Computed values

With HSE06, we obtain for BaCuSeF in P4/nmm a computed widest gap near the Fermi level of 2.579 eV and a computed gap between filled and empty levels of 2.579 eV. Experimentally, it has a band gap of 3.0 eV (optical measurement).

Calculations on a neutral Cs self-interstitial (Cs_i) in CsScHgF6 in P312 (27-atom simulation cell, with respect to the elemental phases) with r2SCAN+D3(BJ)-ATM yield a formation energy of -2.55 eV.

With OFR2, we obtain for a thin (100)-oriented layer of Co2PtSi2 (about 13 Å thick, orientation given in the ordered crystal's axes, with iridium in place of the outermost cobalt) a work function of 4.85 eV.

With r²SCAN, we obtain for the (001) surface of LaNiAu2 in Cmcm (7.5 Å film) a surface energy of 1.25 J/m².

With r²SCAN, we obtain for a Se-on-S substitution (Se_S) (next to 2 Au) in LaAuS2 in Pc (1 in every 16 substituted) a substitution energy of 0.36 eV.

With PBEsol, we obtain for MgIr2Zn6 in R-3m a bulk modulus of 151 GPa.

Calculations on In4Sn4BiSb3 in P3m1 with HSE06 yield a computed band gap of 0.00 eV.

With PBEsol, we obtain for the (11-20) surface plane of W2MoCrN4 in P-6m2 (film thickness 5.6 Å) a work function of 4.38 eV.

With PBEsol+DMFT, we obtain for W substituting for Nb in NbCoAl in I4mm (1 in 9) a largest lasting moment of a d shell in the paramagnet of 0.332 μB and a largest instantaneous moment of a d shell of 1.742 μB.

With SevenNet-0 (machine-learned potential), we obtain for ScHf2Zn9 in C2/m a bulk modulus of 96 GPa.

Calculations on a neutral Sb vacancy defect (Vac_Sb) (site 2 of 3) in ordered InP0.25Sb0.75 in R3m (32-atom simulation cell, with respect to the elemental phases) with PET-OMAD-S (machine-learned potential) yield a formation energy of 2.04 eV.

Calculations on ScMn3S4 in Pm-3m with PET-OMat-S (machine-learned potential) (remark: not the ground state) yield a bulk modulus of 72 GPa.

With HISS, we obtain for the (100) surface plane of SnS in I4/m (film thickness 11.1 Å) (remark: doubtful: it includes the strain energy of another functional's geometry) a surface energy of 0.06 J/m².

Calculations on Hf4NiSi in P4/mcc with rMS-RPBEl (remark: doubtful: it includes the strain energy of another functional's geometry) yield a formation energy of -0.51 eV per atom.

With r²SCAN, we obtain for Hf5NbPd4Al6 in Amm2 a volume of 18.0 Å³ per atom.

Calculations on ordered GaP0.5As0.5 in Pmc2_1 with MACE-MPA-0 (machine-learned potential) yield a bulk modulus of 78 GPa.

Calculations on TiGaO3 in R3c with LDA (VWN) yield a magnetic moment of 0.20 μB per atom.

Calculations on the (10-10) surface plane of KBiS2 in P-3m1 (film thickness 7.0 Å) with MS1 yield an electron affinity of 3.33 eV.

With PBEsol, we obtain for W3B2 in P4/mbm a bulk modulus of 351 GPa.

Calculations on the (010) surface of La3ScO6 in Amm2 (18.7 Å film) with HSE06 yield an electron affinity of 1.50 eV.

With r2SCAN+SOC, we obtain for a neutral Ru-on-Nb antisite in Nb2RuIr9 in P4/mmm (48-atom cell, from the pure elements) (remark: doubtful: it includes the strain energy of another functional's geometry) a formation energy of 2.74 eV.

With r2SCAN+D3(BJ)-ATM, we obtain for a Cl-on-S substitution (Cl_S) in KScS2 in R-3m (1 in every 14 substituted) a substitution energy of 0.31 eV.

Calculations on a Zn-on-Ni substitution (Zn_Ni) in MnNi2Al4 in R-3m (1 in every 8 substituted) with PBEsol+DMFT yield a largest lasting moment of a d shell in the paramagnet of 1.555 μB and a largest instantaneous moment of a d shell of 2.354 μB.

With PBEsol, we obtain for the (100) surface plane of ScNiC2 in P4/nmm (film thickness 8.3 Å) a surface energy of 2.26 J/m².

With PBEsol, we obtain for the (110) surface of Sc5Pt4Ga in P4/mmm (9.3 Å film) a computed band gap of 0.00 eV.

With PBEsol, we obtain for ordered ZnGeP1.5As0.5 in C2 a transverse speed of sound in a polycrystal of 3.260 km/s and an elastic Debye temperature of 394.4 K.

With HSE06, we obtain for the (11-20) surface plane of V3Ru4Zn in R-3m (film thickness 8.4 Å) (remark: doubtful: it includes the strain energy of another functional's geometry) a surface energy of 2.75 J/m².

Calculations on Ta2Ru in I4/mmm with PBEsol yield a formation energy of -0.27 eV per atom.

With r²SCAN, we obtain for a neutral Nb vacancy defect (Vac_Nb) (site 3 of 5) in Nb12Al3Sn in Pmmm (cell size N_atoms = 32) a mean outward shift of the defect site's first shell of neighbours of 0.011 Å and a largest shift of a host atom of 0.183 Å.

Calculations on TaNb2W3 in P4/mmm with HSE06 yield a computed band gap of 0.00 eV.

With r²SCAN, we obtain for a Bi-on-Ta substitution (Bi_Ta) (site 4 of 4) in a sheet of Ta4WSe10 (1 in every 8 substituted) a lattice constant a of 3.493 Å, a lattice constant b of 15.32 Å, a height between the outermost atoms of 3.397 Å, a mean distance from the doped site to its 6 nearest neighbours of 2.845 Å and a change in area per atom of 3.896 %.

With PBEsol, we obtain for the (10-10) surface of NiGe in P6/mmm (5.7 Å film) a surface energy of 1.60 J/m².